Computed values

| crystal | space group | case | lab value | functional | remark | result |
|---|---|---|---|---|---|---|
| ordered BaAgP$_{0.5}$Sb$_{0.5}$ | P$\bar{6}$m2, No. 187 | at the lattice parameters of Ba$_{2}$Ag$_{2}$PAs | - | SevenNet-0 (machine-learned potential) | - | shear modulus (Hill average) 20.65 GPa; Young's modulus (Hill average) 56.00 GPa; elastic constant C11 108.6 GPa; elastic constant C12 70.55 GPa; elastic constant C13 43.95 GPa; elastic constant C33 74.05 GPa |
| SrGa2 | P6/mmm | - | - | DFT (PBE) | - | density of states at the Fermi level 0.433 states/eV per atom; mean Fermi velocity 5.652 10⁵ m/s |
| rock-salt LaN | Fm$\bar{3}$m, No. 225 | - | bulk modulus = 135 GPa (rocksalt (B1), powder, 300 K, high-pressure XRD) | DFT (PBE) | - | bulk modulus 123 GPa |
| AlAs$_{2}$In$_{5}$P$_{4}$ | Cm, No. 8 | - | - | PET-MAD-S 1.6 (machine-learned potential) | - | formation energy -0.4 eV/atom |
| O$_{6}$RuSr$_{2}$Ti | P4/mmm, No. 123 | - | - | r2SCAN meta-GGA | - | magnetic moment 0.2 μB/atom |
| MoTe$_{4}$Ti | P$\bar{6}$m2, No. 187 | - | - | DFT (PBEsol) | - | density of states within about 0.2 eV of the Fermi level 0.341 states/eV per atom |
| ThGa2 | I41/amd | +0.8% biaxial strain in the (001) plane | unstrained ThGa2 (I41/amd): volume = 21.95 Å³/atom (diffraction) | r2SCAN meta-GGA | - | volume 22 Å³/atom |
| α-PbO2-type O$_{2}$Ti | - | uniaxially strained by +1.6% along [001] | - | Buckingham (force field) | - | energy relative to the unstrained cell 2.155 meV/atom; uniaxial stress, positive in tension 4.341 GPa |
| δ-NV | - | - | Debye temperature = 420 K (B1, calorimetric, computed per mole of metal atoms, not per mole of all atoms, low-temperature specific heat); NV (Fm-3m): Poisson's ratio = 0.256 (film, VRH average of measured elastic constants) | DFT (PBEsol) | - | Poisson's ratio (Hill average) 0.280; longitudinal speed of sound in a polycrystal 9.555 km/s; transverse speed of sound in a polycrystal 5.280 km/s; elastic Debye temperature 859.4 K |
| Ga3Al3NP5 | Pmm2 | - | - | GFN1-xTB (tight binding) | - | bulk modulus 72 GPa |
| AlAs$_{2}$Ga$_{2}$N | I$\bar{4}$m2, No. 119 | - | - | DFT (PBEsol) | - | volume 18 Å³/atom |
| F$_{2}$Ni | - | ultrathin sheet | - | PW91+U | without LO-TO splitting | highest zone-center phonon 437 cm-1 |
| C$_{3}$Nb$_{2}$Ta | I4/mmm, No. 139 | at the lattice parameters of TaNb$_{2}$N$_{3}$ | - | r2SCAN meta-GGA | - | density of states within about 0.2 eV of the Fermi level 0.271 states/eV per atom |
| Se$_{5}$SnTe$_{3}$W$_{3}$ | Pm, No. 6 | - | - | r2SCAN meta-GGA | - | density of states within about 0.4 eV of the Fermi level 0.258 states/eV per atom |
| ordered In$_{0.5}$Ga$_{0.5}$Sb | P3m1, No. 156 | strained +1.5% in shear between [11$\bar{2}$0] and [1$\bar{1}$00] | - | DFT (PBEsol) | - | mean distance to the nearest neighbour 2.695 Å; shortest distance from In to its first shell of neighbours 2.774 Å; longest distance from In to its first shell of neighbours 2.822 Å |
| AsGa | - | +2% (110) biaxial strain, out-of-plane dimension fixed | - | Tersoff (force field) | - | energy relative to the unstrained cell 9.330 meV/atom; mean in-plane stress, positive in tension 3.167 GPa |
| Ba$_{2}$O$_{6}$SnTi | Amm2, No. 38 | - | - | DFT-LDA | doubtful | hole mass (harmonic mean over directions) 1.076 m_e |
| GeZrO4 | R-3m | on the lattice of HfZrO4 | - | r2SCAN meta-GGA | - | mean distance to the nearest neighbour 2.085 Å; mean distance from the Ge site to its 8 nearest neighbours 2.123 Å |
| P$_{2}$Pd$_{3}$S$_{8}$ | P$\bar{3}$m1, No. 164 | uniaxially strained by -3% along [1$\bar{1}$00] | unstrained P2Pd3S8 (P-3m1): band gap = 2.12 eV | HSE06@PBE | - | calculated band gap 2.5 eV |
| LaScTe$_{3}$ | P3m1, No. 156 | at the lattice parameters of LaAlTe$_{3}$ | - | PBE+D3(BJ) | - | hole mass (harmonic mean over directions) 0.689 m_e |
| AlGa$_{2}$In$_{3}$N$_{6}$ | P3m1, No. 156 | uniaxially strained by +1.5% along [11$\bar{2}$0] | - | GFN1-xTB (tight binding) | - | energy relative to the unstrained cell 0.854 meV/atom; uniaxial stress, positive in tension 1.496 GPa |
| PdNi3Si2 | P-3m1 | - | - | DFT (PBE) | - | density 7.875 g/cm³; mean distance to the nearest neighbour 2.389 Å; lattice constant a 3.946 Å; lattice constant c 5.296 Å; mean distance from the Pd site to its 14 nearest neighbours 2.686 Å |
| ordered CaAl$_{0.25}$Ga$_{0.75}$SiH | P3m1, No. 156 | - | - | HSE06 hybrid DFT | - | calculated smallest direct gap 1.471 eV |
| AsGaPSb | R3m, No. 160 | - | - | PET-MAD-S 1.6 (machine-learned potential) | - | formation energy -0.1 eV/atom |